Computed values

triclinic TlMnF$_{4}$ (space group P-1); r2SCAN+U+rVV10; calculated bandgap energy 2.24 eV
orthorhombic V$_{2}$MoRuP$_{4}$ (space group Fmm2); r²SCAN; calculated bandgap energy 0.00 eV
Lu2AuO2Br3 (space group P-1); HSE; calculated bandgap energy 3.92 eV
NaNiIO6 (space group P312); r2SCAN+U; calculated bandgap energy 1.97 eV
Cs4BaU3O12 (space group Im-3); r²SCAN; calculated bandgap energy 2.27 eV
tetragonal Tl$_{3}$CoCl$_{5}$ (space group I4/mcm); GGA-PBE; calculated bandgap energy 1.08 eV
cubic TiPtSi (space group F-43m); r2SCAN+rVV10; calculated bandgap energy 1.10 eV
tetragonal SrMnNiAs$_{2}$ (space group P4/nmm); HSE; calculated bandgap energy 0.00 eV
monoclinic HfTiN$_{2}$Cl$_{2}$ (space group P2$_{1}$/m); r2SCAN+rVV10; calculated bandgap energy 1.42 eV
orthorhombic Rb$_{2}$HgBr$_{4}$ (space group Pbam); r2SCAN+rVV10; calculated bandgap energy 2.29 eV
rhombohedral PbBr$_{2}$ (lead bromide) (space group R-3m); HSE; calculated bandgap energy 3.40 eV [experimental value: PbBr2 (Pnma): band gap = 4.1 eV (8 K, two-photon excitation spectroscopy)]
KLiWO4 (space group P63); HSE; calculated bandgap energy 6.23 eV
tetragonal Zr$_{2}$Ge (space group I4/mcm); r²SCAN; calculated bandgap energy 0.00 eV
PtTeCl (space group P21/c); HSE; calculated bandgap energy 0.88 eV
triclinic LiNbI$_{2}$Br$_{4}$ (space group P1); HSEsol; calculated bandgap energy 1.67 eV
monoclinic RbCdI$_{3}$·H$_{2}$O (space group Cc); r2SCAN+rVV10; calculated bandgap energy 3.08 eV